First-principles data

Task: estimate the r2SCAN+D4 result for ordered Al0.5In0.5O [I4mm] (+2% uniaxial strain along [110], other dimensions held) (remark: without LO-TO splitting).
Answer: highest phonon wavenumber at q = 0 (without LO–TO splitting) 629 cm-1

Q: What does r²SCAN give for In2Ga2PSb3 [P3m1] (-1.6% uniaxial strain along [0001])?
A: The elastic strain energy is 2.508 meV/atom and the σ (uniaxial, tension positive) is -1.691 GPa.

Q: What does r²SCAN give for SrPdAg4 [P-6m2]?
A: The volume per atom is 20.8 Å^3/atom.

Q: What does Stillinger-Weber (force field) give for Cd2ZnSe3 [P3m1]?
A: The lowest optical-branch frequency at the BZ center (negative for an imaginary mode) is 58.17 cm-1.

Task: estimate the GW (G0W0 from PBEsol) result for SbP3 [R3].
Answer: calculated VBM–CBM gap 1.17 eV

Task: estimate the HSE result for HfTi2NbN4 [P3m1] (remark: doubtful: it includes the strain energy of another functional's geometry).
Answer: ΔH_f -1.58 eV atom⁻¹

Q: What does GGA-PBEsol give for ZrIn2Ga [I4/mmm]?
A: The calculated VBM–CBM gap is 0.00 eV.

Measurements on unstrained ZrGeO4 (I41/a) find a volume of 10.41 Å³/atom (diffraction).
Task: estimate the HSE result for zirconium orthogermanate [I4_1/a] (+0.8% biaxial strain in the (100) plane).
Answer: volume per atom 10.5 Å^3/atom

As measured, YVO4 (I41/amd) has a volume of 13.28 Å³/atom (diffraction).
Task: estimate the LDA result for wakefieldite (yttrium vanadate).
Answer: volume per atom 12.8 Å^3/atom

Q: What does r2SCAN+D3(BJ) give for Al2Se5 [C2/m]?
A: The effective mass of electrons is 0.29 m_e.

Task: estimate the rev-vdW-DF2 result for MgScPt [P21/m].
Answer: volume per atom 18.7 Å^3/atom

Q: What does rMS-RPBEl give for Co2Al5 [C2/m]?
A: The N(E) within ~0.2 eV of E_F is 0.347 states/eV per atom.

Task: estimate the r²SCAN result for ordered Cd0.25Mg0.75Te [Pmm2].
Answer: hole effective mass (harmonic mean over directions) 0.411 m_e

Task: estimate the MS2 result for elpasolite Cs2KAlF6 [Fm-3m] (remark: doubtful: it includes the strain energy of another functional's geometry).
Answer: ΔH_f -3.13 eV atom⁻¹

Task: estimate the BEEF-vdW result for GaAl3P3N [Amm2].
Answer: Voigt–Reuss–Hill shear modulus 26.76 GPa, E_Hill 72.82 GPa, Poisson's ratio (Voigt–Reuss–Hill average) 0.361, empirical Vickers hardness estimate 4.041 GPa, longitudinal wave velocity of the polycrystalline aggregate 6.479 km/s and transverse elastic wave velocity in the polycrystal 3.025 km/s

Task: estimate the GAM result for calcium metatantalate [P4/mmm].
Answer: lowest optical-branch frequency at the BZ center (negative for an imaginary mode) -139.6 cm-1, direction-averaged optical dielectric constant 5.160, polarization-averaged long-wavelength refractive index 2.272 and birefringence (n_e − n_o) -0.005

Task: estimate the SevenNet-l3i5+D3(BJ) (machine-learned potential) result for In5PAs4 [I-4m2] (+2.4% biaxial strain in the (001) plane).
Answer: elastic strain energy 7.028 meV/atom and ⟨σ_∥⟩ (tension positive) 1.664 GPa

Task: estimate the HISS result for gallium orthoniobate [Cmcm].
Answer: calculated VBM–CBM gap 6.04 eV

Q: What does rVV10+SOC give for MnV2S6 [C2/m] (remark: doubtful)?
A: The magnetic moment is 0.10 μB per atom.

Q: What does HSE03 give for ordered Mg0.5Cd0.5Se0.5S0.5 [Pmm2] (-2.25% biaxial strain in the (001) plane, other dimensions held)?
A: The lowest optical-branch frequency at the BZ center (negative for an imaginary mode) is 38.75 cm-1.

Q: What does GGA-PBEsol give for Sc3ZnAl2 [P4/mmm] (-3% biaxial strain in the (110) plane) (remark: without LO-TO splitting)?
A: The highest phonon wavenumber at q = 0 (without LO–TO splitting) is 323 cm-1.

Task: estimate the GGA-PBEsol result for Ba4PoTe3 [Pm-3m].
Answer: volume per atom 42.5 Å^3/atom

Q: What does rVV10 give for Mg3InAlS6 [R3m]?
A: The ΔH_f is -1.19 eV atom⁻¹.

Task: estimate the MACE-MPA-0 (machine-learned potential) result for Ti2Ag2C [R-3m].
Answer: B_0 104 GPa